{"compound": "Ge3NaP3", "space_group": "Pmc21", "method": "r2SCAN+rVV10", "E_form [eV atom⁻¹]": -0.21}
{"compound": "ILiTl", "space_group": "P4/nmm", "method": "r²SCAN", "average volume per atom [Å³/atom]": 29.8}
{"compound": "AgLi2Sb", "space_group": "F-43m", "method": "r²SCAN", "average volume per atom [Å³/atom]": 18.1, "experiment": "volume = 17.83 Å³/atom (diffraction)"}
{"compound": "FrUTaO6", "space_group": "P21", "system": "no spin", "method": "r²SCAN", "average volume per atom [Å³/atom]": 17.6}
{"compound": "trirutile lithium hexafluorogermanate", "method": "r²SCAN", "net magnetic moment μ [μB/atom]": 0.00}
{"compound": "Br4Lu3S2Sc", "space_group": "P3m1", "method": "r2SCAN+rVV10", "E_form [eV atom⁻¹]": -1.97}
{"compound": "Se9Zn", "space_group": "C2", "method": "r2SCAN+rVV10", "average volume per atom [Å³/atom]": 24.9}
{"compound": "N4Nb2OTi", "space_group": "Cmc21", "method": "r²SCAN", "net magnetic moment μ [μB/atom]": 0.00}